Within r2SCAN meta-GGA, the (11-20) ordered CdSe₀.₅Te₀.₅ surface in No. 156 (film thickness 6.7 Å) is found to have an ionization energy of 5.85 eV.
Within HSE06 hybrid DFT, a (110) film of ZnSe (about 8 Å thick, with Te for the outermost Se) is found to have an ionization energy of 5.55 eV.
As measured, Cs2SnI6 (Fm-3m) has an ionisation energy of 5.94 eV (powder, 300 K, UPS). Within DFT (PBE), the (111) surface of Cs2SnI6 in Fm-3m (20.0 Å film) is found to have an ionization energy of 5.60 eV.
Within PBE+D3, a sheet of BiSbSTe2 in R3m (1 layer) (remark: doubtful) is found to have an ionization energy of 4.89 eV.
Within HSE06 hybrid DFT, the (1 1 0) BN surface in No. 216 (film thickness 8.9 Å) is found to have an ionization energy of 7.57 eV.
Within r2SCAN meta-GGA, the (11-20) RbBa₂PCl₂ surface in No. 187 (film thickness 8.9 Å) is found to have an ionization energy of 2.73 eV.
the (0 0 1) Si surface (H-passivated thin film, t = 9.6 Å) was studied in DFT (PBE), where its ionization energy equals 5.11 eV.
Measurements on CdSe (P63mc) find an ionisation energy of 6.62 eV (photoemission). The (11-20) surface of wurtzite CdSe in P63mc (6.5 Å film) was studied in DFT (PBEsol), where its ionization energy equals 5.85 eV.